First-principles data

Calculations on Tl2VSCl5 [I4mm, tetragonal] (+3% biaxial strain in the (001) plane, other dimensions held) with hybrid DFT (HSE06) yield a computed direct gap Eg,dir of 2.102 eV, an elastic strain energy of 3.695 meV per atom and a mean in-plane stress (negative in compression) of 0.788 GPa.
With vdW-DF3-opt1, we obtain for CS2 [P42/mnm, tetragonal] (at 2 GPa) a min. optical phonon freq. at Γ (imag. as negative) of 80.15 cm^-1.
Calculations on C26H10F2N4S2 [P-1, triclinic] (at 2 GPa) with r2SCAN+D3(BJ) (remark: doubtful: the cell isn't fully relaxed) yield a computed direct gap Eg,dir of 0.543 eV.
Calculations on LaIr3Ni2 [P6/mmm, hexagonal] with MACE-MPA-0 (machine-learned potential) yield a bulk modulus B0 of 183 GPa.
With PET-OMat-S (machine-learned potential), we obtain for PdCuIn2 [P-6m2, hexagonal] a Hill shear modulus of 27.27 GPa, a Young's modulus (Voigt–Reuss–Hill average) of 74.50 GPa, a C11 of 107.5 GPa, a C12 of 85.54 GPa, a C13 of 68.78 GPa and a C33 of 184.9 GPa.
As measured, unstrained K2Ti4O9 (C2/m) has a band gap of 3.54 eV (optical absorption edge). With DFT (r2SCAN), we obtain for K2Ti4O9 [C2/m, monoclinic] (+2.4% uniaxial strain along [010]) a computed direct gap Eg,dir of 3.590 eV.
With DFT (PBEsol), we obtain for Sr4N2FI [R-3m, rhombohedral] (on the lattice of Sr4N2FBr) a computed direct gap Eg,dir of 1.754 eV.
Calculations on VPd5Si [P4/mmm, tetragonal] with DFT (r2SCAN) yield a C13 of 131.4 GPa, a C33 of 278.2 GPa, a C44 of 78.09 GPa, a maximum atom-resolved spin moment of 1.759 μB, a VRH Poisson's ratio of 0.316 and a longitudinal sound velocity vl (polycrystalline) of 5.399 km s⁻¹.
With PET-OMat-S (machine-learned potential), we obtain for BaPt2P [I41/amd, tetragonal] (+4.5% biaxial strain in the (110) plane) an elastic strain energy of 29.17 meV per atom and a mean in-plane stress (negative in compression) of 3.985 GPa.
Calculations on MnFe3PtNi [Pmm2, orthorhombic] (at 7.5 GPa) with PET-OMat-S (machine-learned potential) yield a volume per atom of 11 Å³/atom.
Calculations on VCoGe2 [P4/nmm, tetragonal] (+1% biaxial strain in the (001) plane, other dimensions held) with hybrid DFT (HSE06) yield a computed E_gap of 0.0 eV.
Calculations on Zr2Co2Sn [P4/mbm, tetragonal] with DFT (r2SCAN) yield a length of lattice vector a of 7.156 Å, a length of lattice vector c of 3.274 Å, a density of 8.301 g/cm3, a mean distance to the closest neighbouring atom of 2.654 Å, a minimum first-shell distance around Zr of 2.638 Å and a maximum first-shell Zr–neighbour separation r_max of 2.689 Å.
Calculations on MgSc2Te4 [Ama2, orthorhombic] with DFT (r2SCAN) yield a S-wave velocity of the polycrystalline material of 1.367 km s⁻¹ and a Debye temperature from elastic constants of 136.6 K.
Calculations on Al2Te2S3 [C2/m] with HSE06+D3 yield a volume per atom of 26 Å³/atom.
With evGW@r2SCAN, we obtain for In3Al3As4P2 [Cm, monoclinic] a computed E_gap of 1.9 eV.
With hybrid DFT (HSE06), we obtain for ordered AlSb0.5P0.5 [I-42d, tetragonal] a computed E_gap of 1.4 eV.
With MACE-MPA-0 (machine-learned potential), we obtain for Co10Au2In3Bi [Pmmm, orthorhombic] a Hill shear modulus of 54.42 GPa, a Young's modulus (Voigt–Reuss–Hill average) of 145.2 GPa, a VRH Poisson's ratio of 0.334, a longitudinal sound velocity vl (polycrystalline) of 4.429 km s⁻¹, a S-wave velocity of the polycrystalline material of 2.210 km s⁻¹ and a Debye temperature from elastic constants of 304.1 K.
Calculations on MgLaLuO4 [Aem2] (at 2 GPa) with DFT (r2SCAN) yield a volume per atom of 13 Å³/atom.
Calculations on Mn2Fe2PtNi3 [I4mm, tetragonal] with WC (remark: doubtful: it includes the strain energy of another functional's geometry) yield a formation energy of -0.1 eV atom⁻¹.
Calculations on Al4NSb3 [Cm, monoclinic] with TASK yield a DOS near EF (about ±0.2 eV) of 0.036 states/eV per atom.
With WC, we obtain for ScTiMn4 [F-43m, cubic] (spins parallel) a DOS near EF (about ±0.2 eV) of 1.212 states/eV per atom, a spin polarisation in the vicinity of the Fermi level of 37.14 % and a maximum atom-resolved spin moment of 0.463 μB.
With PET-MAD-S 1.6 (machine-learned potential), we obtain for AgHg2InS4 [Cm, monoclinic] a Hill shear modulus of 12.16 GPa, a Young's modulus (Voigt–Reuss–Hill average) of 33.81 GPa, a VRH Poisson's ratio of 0.390, a longitudinal sound velocity vl (polycrystalline) of 3.315 km s⁻¹, a S-wave velocity of the polycrystalline material of 1.408 km s⁻¹ and a Debye temperature from elastic constants of 161.1 K.
Calculations on Ba2PdS [R-3m] with rMS-RPBEl yield a me* of 0.34 m₀.
With PET-MAD-S 1.6 (machine-learned potential), we obtain for Ni3AgSb2Bi [Cm, monoclinic] (-1.5% uniaxial strain along [001]) an elastic strain energy of 1.325 meV per atom and a uniaxial stress σ (positive in tension) of -1.552 GPa.